Crystal  Symmetry  System  Method  Remark  Result  lab value
Cs2Pb2O3  I213  -  DFT-LDA  -  volume 25.0 Å³ per atom  -
Ti$_{6}$HfTa$_{2}$In$_{3}$  Cmmm  -  DFT-LDA  doubtful: it includes the strain energy of another functional's geometry  energy of formation -0.15 eV per atom  -
Ti$_{3}$W$_{2}$Zn  Cmmm  -  DFT-LDA  -  density of states within about 0.2 eV of the Fermi level 0.994 states/eV per atom  -
KNaLi2Se2  P4mm  -  r²SCAN+D3(BJ)  -  median energy of the optical transitions 6.662 eV  -
TaCo$_{2}$B$_{4}$  Immm  -  GGA-PBEsol  -  volume 8.3 Å³ per atom  -
Hf$_{2}$PdAu  Fm$\bar{3}$m  -  WC  -  computed band gap 0.00 eV  -
CoSb2-type IrN$_{2}$  -  -2.4% biaxial strain in the (010) plane  GGA-PBEsol  without LO-TO splitting  top optical phonon 956 cm⁻¹  -
LaAuInGe$_{2}$  I$\bar{4}$m2  -  r²SCAN  -  volume 22.4 Å³ per atom  -
BaF$_{2}$  P$\bar{6}$2m  -  HSE  -  computed band gap 8.42 eV  BaF2 (Fm-3m): band gap = 10.5 eV
ordered Hg$_{0.25}$Zn$_{0.75}$S$_{0.75}$Se$_{0.25}$  P3m1  -  Stillinger-Weber (force field)  -  elastic constant C44 26.84 GPa; Poisson's ratio (Hill average) 0.338; longitudinal speed of sound in a polycrystal 4.727 km/s; transverse speed of sound in a polycrystal 2.336 km/s; elastic Debye temperature 279.0 K  -
NaCu2PSeS3  Cm  -  r²SCAN  doubtful  hole mass (harmonic mean over directions) 0.796 m_e  -
CaTiO$_{3}$  R$\bar{3}$  -  PET-OMAD-S (machine-learned potential)  -  shear modulus (Hill average) 61.72 GPa; Young's modulus (Hill average) 161.8 GPa; elastic constant C11 264.8 GPa; elastic constant C12 130.4 GPa; elastic constant C13 80.39 GPa; elastic constant C33 197.4 GPa  CaTiO3 (perovskite, Pnma): shear modulus = 104 GPa (isotropic aggregate)